| crystal | space group | case | method | remark | result | measured |
|---|---|---|---|---|---|---|
| CV2 | P-3m1 | - | PBEsol+DMFT | - | maximum dynamically screened moment of a d shell in the paramagnetic state 0.104 μ_B; max. d-shell μ_inst 1.770 μ_B; mass enhancement m*/m 1.213 | - |
| SnSi3 | Pmma | -2% uniaxial strain along [001] | r2SCAN | - | volume 23.1 Å3/atom | - |
| CsCuSe | Cmcm | -1.2% uniaxial strain along [100] | HSE06 | without LO-TO splitting | top zone-centre optical mode 324 1/cm | - |
| Pd2La | Fd-3m | - | r2SCAN | - | lowest q = 0 optical phonon frequency ν_opt (minus sign if imaginary) 44.51 1/cm | - |
| LaRhSi | P4/nmm | - | PET-OMat-S (machine-learned potential) | - | volume 21.4 Å3/atom | - |
| calcite-type zinc carbonate | - | - | MACE-MPA-0 (machine-learned potential) | - | volume 9.9 Å3/atom | volume = 9.39 Å³/atom (diffraction) |
| ZnHgS2 | R3m | - | r2SCAN | - | volume 22.6 Å3/atom | - |
| NbW2 | Cmmm | on the lattice of W2Mo | HSE06 | - | computed energy band gap 0.00 eV | - |
| NiAuIn | F-43m | - | HSE06 | - | volume 18.2 Å3/atom | - |
| zinc-blende CdSe | F-43m | +1% uniaxial strain along [110] | HSE06 | - | computed energy band gap 1.47 eV | unstrained CdSe (zincblende, F-43m): band gap = 1.7 eV (300 K) |
| VHfI6 | C2/m | +1.5% biaxial strain in the (0001) plane, other dimensions held | r²SCAN+D3(BJ) | - | average nearest-neighbor distance ⟨dNN⟩ 2.832 Å; minimum distance from Hf to its nearest neighbors 2.844 Å; longest Hf bond length in the first coordination shell 2.844 Å | - |
| HfSi4C3Ge2 | Cm | - | HSE12 | - | density of states N(E) averaged over approximately EF ± 0.2 eV 0.135 states/eV per atom | - |
| thortveitite (scandium disilicate) | C2/m | +1% uniaxial strain along [001] | r²SCAN+D3(BJ)-ATM | - | lowest q = 0 optical phonon frequency ν_opt (minus sign if imaginary) 139.6 1/cm; one-third of the trace of the high-frequency dielectric tensor 3.334; directionally averaged long-wavelength refractive index 1.826 | unstrained Sc2Si2O7 (thortveitite, C2/m): refractive index = 1.809 (single crystal, at 589 nm, greatest principal value) |
| NiCo2Al3 | P4/mmm | - | AM05 | - | formation energy from the elements -0.63 eV per atom | - |
| CoCaOS | Cmc21 | - | HSE06 | - | volume 17.1 Å3/atom | - |
| HfMg2O4 | Fd-3m | at 8 GPa | r2SCAN | - | cell length a 8.455 Å; density ρ 6.398 g/cc; average nearest-neighbor distance ⟨dNN⟩ 1.972 Å; minimum distance from O to its nearest neighbors 1.940 Å; longest O bond length in the first coordination shell 2.053 Å; volumetric change -4.387 % | - |
| TaSi4C5 | P3m1 | - | r2SCAN | - | volume 11.1 Å3/atom | - |
| Si4GeSn3 | Pmm2 | - | GFN1-xTB (tight binding) | - | lowest q = 0 optical phonon frequency ν_opt (minus sign if imaginary) 38.62 1/cm | - |
| MgGeZn2S4 | Pmm2 | - | LDA | - | formation energy from the elements -0.72 eV per atom | - |
| AgScMg2 | F-43m | - | r²SCAN+SOC | - | formation energy from the elements -0.15 eV per atom | - |
| CdCu2SiS2Te2 | C2 | - | r²SCAN+D3(BJ)-ATM | - | volume 22.9 Å3/atom | - |
| Nb4SnC2P | P-6m2 | on the lattice of Nb4GaC2P | r2SCAN | - | average nearest-neighbor distance ⟨dNN⟩ 2.315 Å; ⟨d⟩ from the Sn site to its 6 NNs 2.911 Å | - |
| BaMgHg2Al2 | P-3m1 | - | AM05 | - | density of states N(E) averaged over approximately EF ± 0.2 eV 0.434 states/eV per atom | - |
| Tl3Ag3Te4Se2 | C2/m | - | r2SCAN | - | density ρ 8.283 g/cc; average nearest-neighbor distance ⟨dNN⟩ 2.848 Å; cell length a 7.388 Å; b lattice parameter 12.69 Å; unit-cell parameter c 7.329 Å; conventional-cell β 110.5 ° | - |
| Mg4Hg2Te5S | P1 | - | HSE06 | - | highest Γ-point phonon frequency of the simulation cell 319.7 1/cm; energy of mixing ΔE_mix (reference states: Mg2HgTe3 and Mg2HgS3, both in space group Cc) 30.39 meV atom⁻¹ | - |
| GaIn4P4As | I-4m2 | - | DSH | - | computed energy band gap 1.31 eV | - |
| Mo5V | Cmmm | - | HSE06 | doubtful: the k-mesh, or the interpolation on it, may be too coarse | density of states N(E) averaged over approximately EF ± 0.2 eV 0.440 states/eV per atom | - |
| Cd2La | Fd-3m | - | r²SCAN+SOC | - | density of states N(E) averaged over approximately EF ± 0.2 eV 0.590 states/eV per atom | - |
| Mn2SnS4 | Cmmm | +0.75% shear strain between [010] and [100] | PBEsol | - | density of states N(E) averaged over approximately EF ± 0.2 eV 0.121 states/eV per atom; largest on-site spin moment 4.105 μ_B; E_strained − E_unstrained 0.122 meV atom⁻¹; tangential stress 0.278 GPa | - |
| GeTiO4 | P21/c | on the lattice of GeSiO4 | HSE06 | - | computed energy band gap 3.94 eV | - |
| SnPb2Se3 | P21/m | - | HLE16 | - | computed direct gap Eg,dir 0.901 eV | SnPb2Se3 (alloy, Fm-3m): band gap = 0.1 eV (film, doped, 2 K, infrared Landau-level magneto-spectroscopy) |
| SrRu2GeP | I4mm | - | HSE06 | - | computed energy band gap 0.00 eV | - |